{"formula": "rhombohedral AsCdInS", "sg": "R3m, no. 160", "case": "+0.75% [0001] uniaxial strain", "xc": "r2SCAN-L", "volume [Å³ per atom]": 27.4}
{"formula": "ZrGeO4", "sg": "I41/amd", "case": "-0.5% biaxial strain in the (001) plane", "xc": "optB88-vdW", "volume [Å³ per atom]": 12.1, "expt.": "unstrained ZrGeO4 (I41/a): volume = 10.41 Å³/atom (diffraction)"}
{"formula": "tetragonal LiPSr", "sg": "P4/nmm, no. 129", "xc": "HISS+SOC", "volume [Å³ per atom]": 21.5}
{"formula": "tetragonal AuFe₂Ni₃", "sg": "P4/mmm, no. 123", "xc": "DFT-r2SCAN", "remark": "doubtful: it relaxed to a cell whose proportions differ from the given one's by over 8%", "volume [Å³ per atom]": 12.3}
{"formula": "cubic Ag₂LiSi", "sg": "Fm3̄m, no. 225", "xc": "AM05", "volume [Å³ per atom]": 14.7}
{"formula": "A15 trichromium silicide", "case": "(001) plane strained biaxially by -3.6%", "xc": "SOGGA", "volume [Å³ per atom]": 10.5, "expt.": "unstrained Cr3Si (Pm-3n): volume = 11.81 Å³/atom (diffraction)"}
{"formula": "orthorhombic Co₂MoNb₂Ta", "sg": "Fmm2, no. 42", "xc": "DFT-HSE06", "volume [Å³ per atom]": 14.8}
{"formula": "trigonal SSeW", "sg": "P3̄m1, no. 164", "case": "(0001) plane strained biaxially by -0.8%", "xc": "PET-OMat-S+D3(BJ) (machine-learned potential)", "volume [Å³ per atom]": 18.6}